Formula & Space group & System & Theory & Remark & Result & lab value \\
\hline
Mg$_{3}$O$_{4}$Zn & P-43m & - & PBE0@PBE & - & computed band gap 5.20 eV & - \\
Hf$_{2}$N$_{3}$Ti & C2/m & - & PET-OMAD-S (machine-learned potential) & - & volume 10.7 Å³ per atom & - \\
Cs$_{2}$SnCl$_{6}$ (cesium hexachlorostannate) & Fm-3m & - & HSE06@PBE & doubtful & computed widest gap near the Fermi level 3.871 eV & optical gap = 4.39 eV (powder, UV-vis absorption edge) \\
MgO$_{5}$Zn$_{4}$ & I-4 & neutral O self-interstitial, 30-atom cell, chemical potentials of the pure elements & PBEsol & - & formation energy 1.53 eV & - \\
AlBe$_{2}$GaIr$_{4}$ & R-3m & neutral vacancy on the Be sublattice, supercell of 32 atoms & PBEsol & - & density of states within about 0.4 eV of the Fermi level 0.454 states/eV per atom & - \\
Zn5S3Te2 & C2 & - & PBE+D3 & - & computed widest gap near the Fermi level 1.585 eV; computed gap between filled and empty levels 1.585 eV & - \\
TaNb2CN2 & P3m1 & W substituting for Nb (next to 6 N), 1 in 8 & LDA & doubtful: it includes the strain energy of another functional's geometry & substitution energy 1.04 eV & - \\
In4AlP3As2 & Cm & neutral In-on-As antisite (site 2 of 2), 30-atom cell & PBE & doubtful: the moment doesn't fit the electron count, so bands are partly filled on this k-mesh & computed gap between filled and empty levels 0.000 eV & - \\
Ge$_{2}$PdPt (010) & Pmn2$_{1}$ & film thickness 11.6 Å & PBE & - & mean distance to the nearest neighbour 2.519 Å; distance between the film's outermost nuclei 10.73 Å; shortest distance between two atoms 2.494 Å & - \\
InO$_{3}$Ti & R3c & - & LAK & - & net magnetic moment 0.17 μB per atom & - \\
MoP$_{2}$ (molybdenum diphosphide) & Cmc2$_{1}$ & (010)-oriented surface, film thickness 22.5 Å & PBE & - & mean distance to the nearest neighbour 2.280 Å; distance between the film's outermost nuclei 21.35 Å; shortest distance between two atoms 2.160 Å & - \\
AlB$_{2}$N$_{3}$ & - & nanosheet & PBEsol & - & highest zone-centre vibration of the computed cell 1211 cm⁻¹ & - \\